When Pd substituting for Co in a sheet of CoO2 (1 in 12) is calculated with r2SCAN meta-GGA, the density of states within about 0.4 eV of the Fermi energy is 0.442 states/eV per atom, the electron spin polarization in an energy window around EF is -86.52 %, the net spin magnetization integrated over the cell is 11 Bohr magnetons and the largest single-site spin moment (m_max) is 0.854 Bohr magnetons.
We ran PET-OMat-S (machine-learned potential) on a neutral Hf-on-Cr antisite in HfTi3CrC5 (R3m) (40-atom cell, from the pure elements) and found that its E_f is -1.55 eV.
We ran GGA-PBEsol on Zr-site Nb (Nb_Zr) (13-fold site) in Ag1 Zn2 Zr3 (P4/mmm, No. 123) (1 out of 12) and found that its density of states within about 0.4 eV of the Fermi energy is 0.898 states/eV per atom.
We ran HSE06 hybrid DFT on As1 La4 Te7 (P-4m2, No. 115) (remark: doubtful) and found that its density of states within about 0.4 eV of the Fermi energy is 0.170 states/eV per atom.
We ran GGA-PBEsol on Cd1 Gd1 Pd1 (P-62m, No. 189) and found that its average volume per atom is 21.3 Å^3/atom. Experimentally, it has a volume of 21.67 Å³/atom (diffraction).
We ran DFT-LDA on Al1 Co4 Ni3 (P4/mmm, No. 123) and found that its magnetization M is 0.91 Bohr magnetons per atom.
We ran GGA-PBEsol on a neutral Co vacancy in CuCoNiO4 (Imma) (28-atom cell) and found that its largest single-site spin moment (m_max) is 0.554 Bohr magnetons.
When the (110) Ca1 Nb1 O4 surface (P-1, No. 2) (film thickness 11.2 Å) is calculated with TASK, the conduction band minimum below the vacuum level is 2.20 eV.
We ran r2SCAN meta-GGA on Y-site Zr (Zr_Y) in Ir2 Mg3 Y3 Zn1 (P31m, No. 157) (1 out of 9) and found that its cell parameter a is 7.358 Å, its c is 3.988 Å, its mean distance between the dopant and its 11 nearest neighbours is 3.082 Å and its change in average atomic volume is -1.262 %.
When a neutral interstitial C atom (C_i) in In5 Pt1 Zr1 (P4/mmm, No. 123) (28-atom simulation cell) is calculated with r2SCAN+SOC, the density of states within about 0.4 eV of the Fermi energy is 0.376 states/eV per atom.
When a neutral interstitial Ar atom (Ar_i) in Ca3 N3 Ta1 (Cmcm, No. 63) (28-atom simulation cell) is calculated with r2SCAN meta-GGA, the largest displacement of a host atom is 0.243 Å.
We ran BEEF-vdW on a neutral Al antisite on the La site (Al_La) in Al3 Ge2 La3 Rh1 (P31m, No. 157) (27-atom simulation cell) and found that its density of states within about 0.4 eV of the Fermi energy is 0.473 states/eV per atom.
When the (001) tetragonal YNbO4 surface (I41/a, No. 88) (film thickness 13.6 Å) is calculated with r2SCAN meta-GGA, the ionization potential is 7.55 eV.
When the (110) M-YTaO4 surface (C2/c, No. 15) (film thickness 14.2 Å) is calculated with r2SCAN+rVV10, the ionization potential is 5.53 eV.
When the (110) Al2 Ti1 V1 surface (P4/mmm, No. 123) (film thickness 9.6 Å) is calculated with DFT-LDA, the electron work function is 4.00 eV.
When Au1 Ni3 Sn3 (Cm, No. 8) is calculated with HSE06 hybrid DFT, the calculated band gap is 0.00 eV.
When Mo3 S4 Se4 Ta1 (Pm, No. 6) is calculated with r2SCAN+D3(BJ), the average interlayer distance d is 6.277 Å.
When F-site O (O_F) in F2 H1 Li1 (R-3m, No. 166) (1 out of 16) is calculated with HSE06 hybrid DFT, the net spin magnetization integrated over the cell is 1 Bohr magnetons and the largest single-site spin moment (m_max) is 0.760 Bohr magnetons.
When a neutral interstitial He atom (He_i) in Cu1 S8 Sc5 (F-43m, No. 216) (relative to the pure elements, supercell of 28 atoms) is calculated with mBEEF (remark: doubtful: it includes the strain energy of another functional's geometry), the E_f is 0.55 eV.
We ran sX-LDA on a two-dimensional crystal of Ge2 S2 Se8 Sn3 (Cm, No. 8) (1 layer thick) (remark: doubtful) and found that its ionization potential is 6.49 eV.
We ran vdW-DF3-opt1 on Cu-site Re (Re_Cu) in L12-ordered Au3Cu (1 out of 8) and found that its density of states within about 0.4 eV of the Fermi energy is 0.457 states/eV per atom.
When Al2 Ga3 P5 (C2, No. 5) is calculated with r2SCAN+D3(BJ) (remark: doubtful: it includes the strain energy of another functional's geometry), the ΔEf is -0.60 eV atom⁻¹.
When N substituting for S in Pt4SSe6Te (P1) (1 in 4) is calculated with HSE06 hybrid DFT, the density of states within about 0.4 eV of the Fermi energy is 0.104 states/eV per atom.
We ran HISS on the (110) Al4 Co1 Ir5 surface (P4/mmm, No. 123) (film thickness 8.4 Å) and found that its density of states within about 0.2 eV of the Fermi energy is 0.261 states/eV per atom, its electron spin polarization in an energy window around EF is 12.75 % and its largest single-site spin moment (m_max) is 2.572 Bohr magnetons.
We ran OFR2 on Ca-site Ba (Ba_Ca) in Ca1 Cu3 S3 (R-3, No. 148) (1 out of 8) and found that its density of states within about 0.4 eV of the Fermi energy is 0.655 states/eV per atom.
We ran MACE-MPA-0+D3(BJ) (machine-learned potential) on Ge-site B (B_Ge) in stannite Cu2CoGeS4 (1 out of 4) (remark: not the ground state) and found that its ΔE_sub is 0.14 eV.
When Ag substituting for Cd (site 1 of 3) in MgCd3Hg2Te6 (P3m1) (1 in 9) is calculated with r2SCAN meta-GGA, the cell parameter a is 4.606 Å, the c is 22.77 Å, the mean distance between the dopant and its 4 nearest neighbours is 2.779 Å and the change in average atomic volume is -0.735 %.
We ran DD-r2SCANH on Co substituting for Ga in Ga2S3 (I41md) (1 in 16) and found that its calculated maximum gap around the Fermi energy is 2.316 eV, its calculated HOMO-LUMO energy gap ΔEHL is 1.377 eV, its net spin magnetization integrated over the cell is 2 Bohr magnetons and its largest single-site spin moment (m_max) is 2.407 Bohr magnetons. Measurements on undoped Ga2S3 (Cc) find a band gap of 3.2 eV.
When a neutral Al vacancy (site 1 of 3) in InAl3P4 (R3m) (32-atom cell) is calculated with HSE06 hybrid DFT, the calculated maximum gap around the Fermi energy is 1.311 eV and the calculated HOMO-LUMO energy gap ΔEHL is 0.000 eV.
We ran GGA-PBEsol on a film, in (100) orientation, of Al1 Ir4 (thickness ≈ 9 Å, indexed as {310} in the underlying cubic cell, Cu substituted for the outermost Ir) and found that its avg. NN distance rNN is 2.603 Å, its thickness excluding van der Waals radii is 8.038 Å and its substituent–host NN distance in the slab is 2.535 Å.
When a neutral interstitial C atom (C_i) in Al6 Cu1 Ti1 (Cmmm, No. 65) (32-atom simulation cell) is calculated with r2SCAN meta-GGA, the largest displacement of a host atom is 0.334 Å.
We ran GGA-PBEsol on Ca4 Mg1 (P-421c, No. 114) and found that its elastic constant C33 is 26.61 GPa, its elastic constant C44 is 4.94 GPa, its νH is 0.335, its polycrystalline longitudinal sound velocity is 4.181 km/s, its speed of sound (shear waves, polycrystal) is 2.082 km/s and its Debye characteristic temperature from elastic data is 206.9 K.